{"formula": "monoclinic ruthenium tetraphosphide", "case": "(010) surface, d_slab = 7.0 Å", "xc": "EV93", "theoretical smallest direct gap [eV]": 0.287, "lab value": "bulk RuP4 (r, CdP4 type, P21/c): band gap 0.38 eV (powder, 300 to 500 K, thermal gap, twice the resistivity activation energy, resistivity vs temperature)"}
{"formula": "Cd3HgSSe3", "sg": "Amm2", "xc": "r2SCAN", "volume [Å³/atom]": 28.2}
{"formula": "chalcopyrite copper gallium disulfide", "case": "sulfur-site carbon (CS), substitution level 1/16", "xc": "r2SCAN", "lattice constant a [Å]": 5.287, "lattice constant c [Å]": 10.37, "mean distance from the doped site to its 4 nearest neighbours [Å]": 1.935, "change in volume per atom [%]": -2.547}
{"formula": "VCrMnGe (vanadium chromium manganese germanide)", "sg": "F-43m", "xc": "MACE-MPA-0 (machine-learned potential)", "lowest optical phonon at the zone centre (negative if imaginary) [cm⁻¹]": 211.0}
{"formula": "intermetallic La2Ir3PdAl4", "sg": "P-4m2", "case": "neutral palladium-on-lanthanum antisite defect (PdLa), supercell of 40 atoms", "xc": "PBEsol", "density of states within about 0.4 eV of the Fermi level [states/eV per atom]": 0.551}
{"formula": "Hf2Ta2AlC3 (hafnium tantalum aluminum carbide)", "sg": "P63/mmc", "xc": "r2SCAN", "lattice constant a [Å]": 3.188, "lattice constant c [Å]": 24.43}
{"formula": "intermetallic AgCu4", "sg": "C2/m", "case": "(001) surface, d_slab = 12.4 Å", "xc": "r2SCAN+D3(BJ)-ATM", "remark": "doubtful", "density of states within about 0.2 eV of the Fermi level [states/eV per atom]": 0.324}
{"formula": "PtPd5", "sg": "C2/m", "case": "(100) surface, 4.5 Å film", "xc": "HSE06", "remark": "doubtful: it includes the strain energy of another functional's geometry", "surface energy [J/m2]": 1.39}
{"formula": "In6TeS3Se2", "sg": "Cm", "xc": "rev-vdW-DF2", "volume [Å³/atom]": 29.4}
{"formula": "cadmium(II) iodide", "sg": "P-3m1", "case": "2D form, 4 ML", "xc": "mBEEF", "hole mass (harmonic mean over directions) [m_e]": 1.035}
{"formula": "Fe3Ge (iron germanide)", "sg": "Fm-3m", "case": "(110) surface, d_slab = 6.0 Å", "xc": "PBEsol", "net magnetic moment [μB/atom]": 1.58}
{"formula": "NaCl-type thulium monoantimonide", "xc": "PBEsol", "volume [Å³/atom]": 28.7, "lab value": "volume 29.65 Å³/atom (diffraction)"}
{"formula": "huanzalaite (magnesium tungsten oxide)", "case": "magnesium-site sodium (NaMg), substitution level 1/4", "xc": "r2SCAN", "substitution energy [eV]": 4.66}
{"formula": "Ba3Au3Ag2", "sg": "P21/m", "case": "In substituting for Ag, 1 in 8", "xc": "r2SCAN", "density of states within about 0.4 eV of the Fermi level [states/eV per atom]": 0.490}
{"formula": "YbAl3", "sg": "Pm-3m", "xc": "HSE06", "remark": "doubtful: it includes the strain energy of another functional's geometry", "formation energy [eV/atom]": -0.23, "lab value": "formation enthalpy -130 kJ/mol, or -0.337 eV per atom (give or take 0.021, by direct calorimetry)"}
{"formula": "V", "sg": "Im-3m", "case": "Zn substituting for V, 1 in 32", "xc": "HSE06", "substitution energy [eV]": -0.15}